First-principles data

With LDA, we obtain for the (100) surface of TiFePt2 (space group I4/mmm) (7.7 Å film) (remark: doubtful) a net magnetic moment μ of 0.56 μ_B/atom.
With r2SCAN, we obtain for a (010) slab of InO4Ru (space group P2/c) (film thickness 11.4 Å) (remark: not the ground state; doubtful: two programs disagree under PBEsol) a net magnetic moment μ of 0.50 μ_B/atom.
With SCAN, we obtain for Mg3NiO4 (space group Cmmm) a net magnetic moment μ of 0.25 μ_B/atom.
With BEEF-vdW, we obtain for D03 Fe3Ge a net magnetic moment μ of 1.34 μ_B/atom. In the lab, it shows a saturation moment per atom of 1.323 μB (saturation magnetisation).
With HSE06, we obtain for Ba2O6ScTi (space group Fm-3m) a net magnetic moment μ of 0.10 μ_B/atom.
Calculations on CoIrMnSi (space group Imm2) with HSE12s yield a net magnetic moment μ of 1.32 μ_B/atom.
With r²SCAN+D4, we obtain for melilite-type CuO7Si2Sr2 a net magnetic moment μ of 0.08 μ_B/atom.
Calculations on the (110) surface of MgNbCo2 (space group Fm-3m) (10.6 Å film) with HSE06 yield a net magnetic moment μ of 0.53 μ_B/atom.
Calculations on a (001) slab of CuO8P2Zn2 (space group P-1) (film thickness 18.4 Å) with vdW-DF-C09 yield a net magnetic moment μ of 0.05 μ_B/atom.
With r²SCANh, we obtain for ilmenite-type sodium manganese trichloride a net magnetic moment μ of 1.00 μ_B/atom.
With PBEsol, we obtain for a (0001) film of Li2NiO2 (slab thickness of about 10 Å) a net magnetic moment μ of 0.40 μ_B/atom.
With LDA, we obtain for MnPdPtO6 (space group P312) a net magnetic moment μ of 0.33 μ_B/atom.
Calculations on the (001) surface of NaMnSi2O6 (space group C2/c) (10.4 Å film) with r²SCAN+rVV10 yield a net magnetic moment μ of 0.40 μ_B/atom.
Calculations on a sheet of BrCoTe (space group Pmmn) (1L nanosheet) with r2SCAN yield a net magnetic moment μ of 0.04 μ_B/atom.
With HISS, we obtain for a (100) slab of Cl5Cs2Ni (space group I4mm) (film thickness 18.0 Å) a net magnetic moment μ of 0.12 μ_B/atom.
With PBEsol, we obtain for a (010) slab of FeNiSe4 (space group P2_1/c) (film thickness 11.6 Å) a net magnetic moment μ of 0.00 μ_B/atom.
With r2SCAN, we obtain for MnRu3V2 (space group P4/mmm) (remark: not the ground state) a net magnetic moment μ of 0.78 μ_B/atom.
Calculations on a (001) slab of AgInTi (space group C2/m) (film thickness 9.6 Å) with WC (remark: doubtful: a label or description may not fit the structure that was computed) yield a net magnetic moment μ of 0.38 μ_B/atom.
Calculations on a (001) slab of orthorhombic bismuth manganite (film thickness 5.4 Å) with r2SCAN yield a net magnetic moment μ of 0.80 μ_B/atom.
Calculations on a (311) slab of Cu3Au-type MnNi3 (film thickness 4.2 Å) with r2SCAN yield a net magnetic moment μ of 1.56 μ_B/atom.
With HSE06, we obtain for a (10-11) slab of FePt3 (space group P6_3/mmc) (film thickness 9.7 Å) a net magnetic moment μ of 1.24 μ_B/atom.
With PBEsol+SOC, we obtain for neodymium mononitride (space group Fm-3m) a net magnetic moment μ of 1.47 μ_B/atom. As measured, it has a saturation moment per atom of 1.55 μB (NaCl type, 0 K).
With PBEsol, we obtain for a (11-20) slab of CoF6Os (space group R-3) (film thickness 13.0 Å) a net magnetic moment μ of 0.72 μ_B/atom.
Calculations on a (110) slab of Al3Co2Rh (space group P4/mmm) (film thickness 6.1 Å) with PBEsol (remark: doubtful) yield a net magnetic moment μ of 0.00 μ_B/atom.
Calculations on the (101) surface of Pd5Ni (space group P4/mmm) (10.6 Å film) with WC yield a net magnetic moment μ of 0.32 μ_B/atom.
Calculations on ZrCoPt2 (space group I4/mmm) with v2-sregTM yield a net magnetic moment μ of 0.41 μ_B/atom.
With PBEsol, we obtain for a (100) slab of Cl5Fr2MoO (space group I4mm) (film thickness 10.9 Å) a net magnetic moment μ of 0.11 μ_B/atom.
Calculations on the (100) surface of CoPt2Cu4 (space group Immm) (5.3 Å film) with WC yield a net magnetic moment μ of 0.31 μ_B/atom.
With r2SCAN, we obtain for CmO (space group Fm-3m) (remark: not the ground state) a net magnetic moment μ of 3.37 μ_B/atom.
Calculations on Ta3NbFe12 (space group Im-3m) with PBEsol yield a net magnetic moment μ of 0.71 μ_B/atom.
Calculations on F6InMoZn (space group P312) with LDA yield a net magnetic moment μ of 0.33 μ_B/atom.
With LDA, we obtain for a (001) film of Fe3Pt2 (roughly 9 Å in thickness, corresponding to a {100} face of the cubic parent) a net magnetic moment μ of 1.90 μ_B/atom.